Calculated properties

We ran HSE06 on Hg2Pd3 [C2/m] (on the lattice of Hg2Ag3) and found that its computed energy band gap is 0.00 eV. We ran r2SCAN on tetragonal BaAg2Si2 [I4/mmm, #139] ((110) plane strained biaxially by +1%) and found that its lattice constant a is 4.578 Å, its c is 10.52 Å, its volumetric mass density is 6.163 g cm⁻³, its nearest-neighbor distance averaged over all atoms is 2.717 Å, its min. Si–1NN distance is 2.376 Å and its distance from silicon to the furthest atom in its first coordination sphere is 2.706 Å. When tetragonal Ta4NiCo [I422, #97] (uniaxial [001] strain of +1%) is calculated with HSE06, the wavenumber of the lowest-lying optical phonon at the Brillouin zone centre (negative if imaginary) is -39.05 cm-1. We ran r2SCAN on trigonal BaOsRuO6 [P312, #149] (remark: doubtful: the cells may be in different spin or electronic states, so their differences needn't come from the stated change; without LO-TO splitting) and found that its highest optical phonon frequency at Γ is 658 cm-1. We ran r2SCAN on monoclinic NaAuBaTeSe [P2, #3] and found that its wavenumber of the lowest-lying optical phonon at the Brillouin zone centre (negative if imaginary) is 37.14 cm-1, its average ε∞ is 5.374 and its direction-averaged n(0) is 2.318. We ran HSE06 on half-Heusler HfRhSb [F-43m] and found that its computed smallest valence-to-conduction band gap at the same k-point is 2.205 eV. We ran PBEsol on CsCl-type CoSi [Pm-3m] (-1.5% biaxial strain in the (001) plane) and found that its near-Fermi-level density of states (DOS, window half-width ≈ 0.2 eV) is 0.702 states/eV per atom, its average vF is 3.220 10⁵ m/s, its spin polarization ratio near the Fermi energy is -38.05 %, its largest single-site spin moment (m_max) is 0.483 Bohr magnetons, its strain-induced change in total energy is -3.757 meV/atom and its average of the two in-plane principal stresses (tension taken as positive) is 1.521 GPa. We ran HSEsol on trigonal ordered Ga0.25Al0.75N [P3m1, #156] (P = 20 GPa) and found that its computed energy band gap is 5.35 eV. When Ga0.25Al0.75N (alloy, P63mc) is measured, the band gap is 5.2 eV (film, doped, 295 K, photoluminescence). When hexagonal RbZn5 [P6/mmm, #191] is calculated with PBEsol (remark: without LO-TO splitting), the highest optical phonon frequency at Γ is 194 cm-1. We ran LAK on MgBeSbH [P3m1] and found that its E_f is 0.02 eV/atom. When tetragonal Ca4Cl3FAt4 [I-42m, #121] is calculated with mBEEF (remark: doubtful: it includes the strain energy of another functional's geometry), the mixing energy relative to CaFAt and CaClAt in the P4/nmm structure is 37.47 meV/atom. We ran HSE06 on rhombohedral PdPtCl6 [R-3, #148] and found that its mean atomic volume is 21.9 Å^3/atom.